{"formula": "antiperovskite InLa3N", "sg": "Pm-3m", "xc": "RPBE", "D(E) averaged from about 0.2 eV below to about 0.2 eV above EF [states/eV per atom]": 0.498}
{"formula": "antifluorite Li2S", "sg": "Fm-3m", "xc": "PBEsol on HSE06 bands + spin-orbit coupling", "orientation-averaged electron mobility at 300 K [cm2/V·s]": 130.8}
{"formula": "delafossite InAgO2", "sg": "R-3m", "case": "+2.4% biaxial strain parallel to (0001)", "xc": "GGA-PBEsol", "ε⊥ (normal to the (0001) plane) [%]": -1.366}
{"formula": "InAlSb2", "sg": "P-4m2", "case": "-2.25% biaxial strain in the (001) plane, other dimensions held", "xc": "DFT-LDA", "theoretical minimum direct energy gap [eV]": 0.608}
{"formula": "rhombohedral TiTaC2", "sg": "R-3m", "xc": "rev-vdW-DF2", "D(E) averaged from about 0.2 eV below to about 0.2 eV above EF [states/eV per atom]": 0.293, "average Fermi velocity [10⁵ m/s]": 6.782}
{"formula": "diamond-cubic Ge", "sg": "Fd-3m", "case": "at 3 GPa", "xc": "revPBE", "theoretical minimum direct energy gap [eV]": 0.454}
{"formula": "tetragonal ordered Sc0.5Al0.5N", "sg": "P-4m2", "xc": "GGA-PBEsol", "theoretical energy band gap [eV]": 2.1}
{"formula": "CsCl-type PbLi", "xc": "GGA-PBEsol", "average volume per atom [A^3/atom]": 22, "experiment": "volume 21.84 Å³/atom (diffraction)"}
{"formula": "CaS", "sg": "Fm-3m", "case": "on the lattice of SrS", "xc": "HSE06@PBE", "theoretical energy band gap [eV]": 3.8, "experiment": "unstrained CaS (Fm-3m): band gap 4.4 eV (indirect)"}
{"formula": "trigonal ordered MgS0.5Se0.5", "sg": "P3m1", "xc": "GGA-PBEsol", "softest optical mode frequency at q = 0 (negative if unstable) [cm^-1]": 69.44, "direction-averaged lattice contribution to the thermal conductivity at 300 K [W/m-K]": 14.15, "lattice thermal conductivity κ⊥ (normal to c) at 300 K [W/m-K]": 15.44, "c-axis lattice thermal conductivity at 300 K [W/m-K]": 11.59, "direction-averaged lattice contribution to the thermal conductivity at 300 K with every element isotopically pure [W/m-K]": 14.94}
{"formula": "Lu", "sg": "P63/mmc", "xc": "PET-OMAD-S (machine-learned potential)", "softest optical mode frequency at q = 0 (negative if unstable) [cm^-1]": 65.48}
{"formula": "cubic MoTa", "sg": "Pm-3m", "xc": "SCAN", "theoretical energy band gap [eV]": 0.0}
{"formula": "VSi3", "sg": "I4/mmm", "xc": "GGA-PBEsol", "remark": "doubtful", "average Fermi velocity [10⁵ m/s]": 3.238}
{"formula": "cubic NiI", "sg": "Fm-3m", "xc": "SevenNet-0 (machine-learned potential)", "average volume per atom [A^3/atom]": 20}
{"formula": "hexagonal ordered MoAs0.5Sb0.5", "sg": "P-6m2", "xc": "GGA-PBE", "remark": "doubtful: it includes the strain energy of another functional's geometry", "formation energy from the elements [eV atom⁻¹]": 0.2}
{"formula": "trigonal Bi2Ca3", "sg": "P-3m1", "xc": "HSE", "theoretical energy band gap [eV]": 0.8}
{"formula": "trigonal ordered Sn0.25Si0.75", "sg": "P3m1", "xc": "GGA-PBEsol", "average volume per atom [A^3/atom]": 23}
{"formula": "otavite (CdCO3)", "sg": "R-3c", "xc": "TASK", "directionally averaged hole effective mass (harmonic mean) [m0]": 1.480}
{"formula": "rhombohedral TiSiC2", "sg": "R3m", "case": "+1.5% biaxial strain parallel to (0001)", "xc": "GGA-PBEsol", "ε⊥ (normal to the (0001) plane) [%]": -0.816}
{"formula": "cubic Na2Te", "sg": "Fm-3m", "xc": "GGA-PBE", "theoretical minimum direct energy gap [eV]": 2.046}
{"formula": "antifluorite Na2Se", "sg": "Fm-3m", "case": "-1% biaxial strain in the (110) plane", "xc": "HSE06@PBE", "theoretical energy band gap [eV]": 3.0}
{"formula": "trigonal Zr2As2S", "sg": "P-3m1", "xc": "HSE03", "theoretical minimum direct energy gap [eV]": 1.289}
{"formula": "Mo3TiN4", "sg": "Pm-3m", "case": "on the lattice of Hf3TiN4", "xc": "GGA-PBE", "remark": "doubtful", "D(E) averaged from about 0.2 eV below to about 0.2 eV above EF [states/eV per atom]": 0.870}
{"formula": "hexagonal AuYGe", "sg": "P63mc", "xc": "GGA-PBEsol", "formation energy from the elements [eV atom⁻¹]": -0.9}
{"formula": "rhombohedral ordered Sc0.5Ga0.5N", "sg": "R-3m", "case": "at 16 gigapascals", "xc": "DFT-LDA", "directionally averaged hole effective mass (harmonic mean) [m0]": 0.666}
{"formula": "tetragonal Al2BAs3", "sg": "I-4m2", "xc": "GGA-PBEsol", "density [g/cm³]": 4.077, "average nearest-neighbour interatomic distance [angstrom]": 2.301, "lattice parameter a [angstrom]": 3.763, "mean bond length between the Al site and its 4 nearest neighbours [angstrom]": 2.418}
{"formula": "trigonal AlNb", "sg": "P-3m1", "xc": "PBE+SOC", "D(E) averaged from about 0.2 eV below to about 0.2 eV above EF [states/eV per atom]": 0.701, "average Fermi velocity [10⁵ m/s]": 3.986}
{"formula": "dolomite (MgCaC2O6)", "xc": "HSE06@PBE", "theoretical energy band gap [eV]": 7.3}
{"formula": "2H-AlN", "case": "at 15 gigapascals", "xc": "HSE06@PBE", "theoretical minimum direct energy gap [eV]": 6.148, "experiment": "AlN (2H, P63mc) at ambient pressure: band gap 6.2 eV (300 K)"}
{"formula": "rock-salt NbC", "sg": "Fm-3m", "xc": "GGA-PBEsol", "ρ(300 K) [μΩ-cm]": 18, "experiment": "resistivity 35 μΩ cm (cubic (A1))"}
{"formula": "tetragonal InKSe2", "sg": "I4/mcm", "xc": "GGA-PBEsol", "C13 [GPa]": 8.62, "C33 [GPa]": 75.70, "C44 [GPa]": 10.12, "Poisson's ratio νH in the Hill approximation": 0.254, "aggregate compressional wave velocity VP [km/s]": 2.983, "transverse sound velocity vt of the polycrystalline aggregate [km/s]": 1.714}
{"formula": "rock-salt BaTe", "sg": "Fm-3m", "case": "+0.75% uniaxial strain along [001]", "xc": "GGA-PBEsol", "energy difference ΔE with respect to the unstrained lattice [meV/atom]": 0.506, "uniaxial stress σ (positive in tension) [GPa]": 0.546}